DFT results

DFT (r2SCAN) gives MnFe₂Ni(11-20) (space group P3m1, no. 156) (6.1 Å thin film) (remark: doubtful: the cells may differ in a second way, such as a distortion that only some of them made, so their differences needn't come from the stated change) a work function of 3.81 eV.

optB88-vdW gives La₃Au₂Si₄(010) (space group C2/m, no. 12) (8.5 Å thin film) (remark: doubtful: it includes the strain energy of another functional's geometry) a surface energy of 1.36 J/m2.

BEEF-vdW gives RhNiP(100) (space group P4/nmm, no. 129) (3.5 Å thin film) a density of states within about 0.2 eV of the Fermi level of 0.513 states/eV per atom.

DFT (r2SCAN) gives Ca₄Ag₂InGa(11-20) (space group R-3m, no. 166) (13.0 Å thin film) a density of states within about 0.2 eV of the Fermi level of 0.602 states/eV per atom.

hybrid DFT (HSE06) predicts that nitrogen on the carbon site (N_C) (site 2 of 2) in Si₇C₄Ge₃ (space group R3, no. 146) (x_N = 6.25%) has a calculated widest gap near the Fermi level of 1.169 eV and a calculated gap between filled and empty levels of 0.000 eV.

DFT-LDA predicts that Zr6IrSb2 (space group P31m) has a density of states within about 0.4 eV of the Fermi level of 0.844 states/eV per atom.

hybrid DFT (HSE06) gives Zr₆PdBi₂ (space group P31m, no. 157) a density of states within about 0.4 eV of the Fermi level of 0.528 states/eV per atom.

DSH predicts that In substituting for Hg in Mg2Cd3HgTe6 (space group P3m1) (1 in 4) has a calculated gap between filled and empty levels of 0.000 eV.

r²SCAN+D3(BJ)-ATM gives a neutral vacancy on the barium sublattice (V_Ba) in Ba₂PdAu₆Si (space group R-3m, no. 166) (calculated in a cell of 30 atoms) a density of states within about 0.4 eV of the Fermi level of 0.316 states/eV per atom.

hybrid DFT (HSE06) gives Cu₂InSn(100) (space group Pmmn, no. 59) (8.1 Å thin film) (remark: doubtful) a density of states within about 0.2 eV of the Fermi level of 0.363 states/eV per atom.

DFT (r2SCAN) gives Ca₃Mg₂Ga (space group Cmmm, no. 65) a lattice constant a of 5.297 Å, a lattice constant b of 16.08 Å, a lattice constant c of 8.040 Å, a density of 2.314 g/cm³, a mean distance to the nearest neighbour of 3.236 Å and a shortest distance between two atoms of 3.133 Å.

DFT-LDA gives Y3NiCu2Al3 (space group P-62m) (remark: doubtful: it includes the strain energy of another functional's geometry) a formation energy of -0.51 eV/atom.

DFT (PBEsol) gives LaIr₂PdAl₄ (space group R-3m, no. 166) a calculated band gap of 0.00 eV.

hybrid DFT (HSE06) predicts that vanadium on the germanium site in argutite (germanium(IV) oxide) (1/8 substitution) has a lattice constant a of 4.409 Å, a lattice constant c of 2.877 Å, a mean distance from the doped site to its 6 nearest neighbours of 1.907 Å and a change in volume per atom of 0.528 %.

hybrid DFT (HSE06) gives a neutral selenium-on-tin antisite defect (Se_Sn) (next to 4 Se and 2 Te) in Sn₃TeSe₃ (space group P2₁/m, no. 11) (28-atom cell, chemical potentials of the pure elements) (remark: doubtful: it includes the strain energy of another functional's geometry) a formation energy of 1.24 eV.

PBEsol+DMFT predicts that a neutral vacancy on the ruthenium sublattice (V_Ru) (site 1 of 2) in Ti₆Ru₇Al₁₆ (space group Fm-3m, no. 225) (calculated in a cell of 29 atoms) has a largest lasting moment of a d shell in the paramagnet of 0.341 μB and a largest instantaneous moment of a d shell of 1.662 μB.

DFT (PBEsol) gives manganese on the vanadium site (Mn_V) in Nb₂VW (space group P4/mmm, no. 123) (1/8 substitution) (remark: not the ground state; doubtful) a substitution energy of -0.24 eV.

DFT (PBEsol) predicts that scandium on the yttrium site (Sc_Y) in M'-yttrium orthotantalate (space group P2/c, no. 13) (1/4 substitution) has a calculated widest gap near the Fermi level of 4.006 eV and a calculated gap between filled and empty levels of 4.006 eV. In experiments on YTaO4 (P2/c), the optical gap is 5.1 eV (at an unstated temperature, from absorption and luminescence, on a powder).

HSEsol predicts that the (010) surface of Ca2AlGeAs (space group P21/m) (12.7 Å film) has a calculated band gap of 0.96 eV.

r²SCAN+D3(BJ) gives a two-dimensional crystal of Mo₂SSe₂Te (space group C2/m, no. 12) (2 layers thick) an electron affinity of 4.62 eV.

PET-OMAD-S (machine-learned potential) gives arsenic on the sulfur site (As_S) in HgCdSTe (space group R3m, no. 160) (1/7 substitution) a substitution energy of 0.95 eV.

LDA+U predicts that germanium on the oxygen site (Ge_O) (site 3 of 4) in TaVO₅ (space group Pnma, no. 62) (1/20 substitution) has a net spin moment of the cell of 2 μB.

HSE06+D3(BJ) predicts that tantalum on the molybdenum site (Ta_Mo) (next to 3 S and 3 Se) in WMo₂S₃Se₃ (space group P3m1, no. 156) (1/8 substitution) has a calculated gap between filled and empty levels of 0.000 eV.

HISS predicts that the (010) surface plane of Sc₂Se₃ (scandium sesquiselenide) (space group Fddd, no. 70) (10.7 Å thin film) has an ionization energy of 6.19 eV.